First-principles data

## Ga4PSb3 in Pmm2
r²SCAN results
shear modulus (Hill average): 38.76 GPa
Young's modulus (Hill average): 95.62 GPa
Poisson's ratio (Hill average): 0.233
Vickers hardness (empirical estimate): 5.853 GPa
longitudinal speed of sound in a polycrystal: 4.588 km/s

## AsGa₆P₄Sb in Pm, monoclinic, (001) in-plane biaxial strain of -1.2%
PBEsol results
volume: 21.4 Å³ per atom

## CN₂Ti₃ in Immm, orthorhombic, (001) in-plane biaxial strain of -2.4%
PBE results
density of states within about 0.2 eV of the Fermi level: 0.346 states/eV per atom
energy relative to the unstrained cell: 22.17 meV/atom
mean in-plane stress, positive in tension: -15.59 GPa

## InO₄Ta in P4̄m2, tetragonal
PBE results
remark: doubtful: it includes the strain energy of another functional's geometry
formation energy: -2.21 eV per atom

## CoTa₂ in I4/mcm, tetragonal
PBE results
formation energy: -0.25 eV per atom

## INa₂O₈P in P3, trigonal
LDA results
calculated band gap: 0.00 eV

## VNiSi in F-43m, on the lattice of TaNiSi
LDA results
net magnetic moment: 0.30 μB per atom

## O₃SrZr in Amm2, orthorhombic
PBE0@PBE results
calculated band gap: 6.01 eV

## MgO₂Zn in P3m1, trigonal, -1% uniaxial strain parallel to [0001]
GLLB-SC results
calculated smallest direct gap: 3.973 eV
observed: MgO2Zn (alloy, P63mc): band gap = 4.5 eV (film)

## Bi₂MnTe₄ in R3̄m, rhombohedral
optB88-vdW results
largest spin moment on one atom: 4.356 μB
observed: ordered moment = 4.04 μB (for Mn, 10 K, neutron powder diffraction)

## Al₂CoRu in P4/mmm, tetragonal
r²SCAN results
density of states within about 0.2 eV of the Fermi level: 0.479 states/eV per atom
mean Fermi velocity: 4.497 10⁵ m/s

## Fe₂GaSb in P2₁, monoclinic, (001) in-plane biaxial strain of -0.8%
PBE results
net magnetic moment: 0.64 μB per atom